Calculated properties

formula & symmetry & case & theory & remark & result & observed \\
\hline
monoclinic O$_{4}$WZn & - & - & revPBE & the highest of several in any direction & ω$_{LO}$(q → 0) 853 1/cm & - \\
KH & Fm-3m & - & PBE & - & mean atomic volume 23 Å^3/atom & volume = 23.15 Å³/atom (diffraction) \\
SrHfO3 & Pnma & - & HSE06+D3 & - & calculated band gap 5.9 eV & SrHfO3 (Pnma): band gap = 6.1 eV (film, spectroscopic ellipsometry) \\
B$_{3}$NO$_{10}$Pb$_{3}$ & Pnma & at the r2SCAN geometry & GLLB-SC & - & calculated min. direct gap 4.77 eV & - \\